First-principles data

Calculations on Li2SrSnS4 (space group I-42m) with DD-r2SCANH with spin-orbit coupling yield a calculated E_gap of 4.36 eV. When it is measured, the optical gap is 3.1 eV (at an unstated temperature, from the absorption edge).

With DFT-r2SCAN, we obtain for SiO2: α-quartz with 1 O and 1 H added, in charge state +1, structure 447210 a total energy change from the initial state of -0.27 eV.

Calculations on Li2SnTeO6 (space group C2) with the learned potential PET-MAD, at its own relaxed structure and not DFT's yield a volume after relaxation with a machine-learning potential only of 11.66 Å^3/atom, a ML-potential formation energy at its own relaxed geometry of -1.712 eV/atom and a ML-predicted energy above hull at the ML-relaxed geometry of 16 meV per atom.

Calculations on CsHf2TiTe2 (space group P4/mmm) with r2SCAN+rVV10 yield an E_f of -0.71 eV/atom.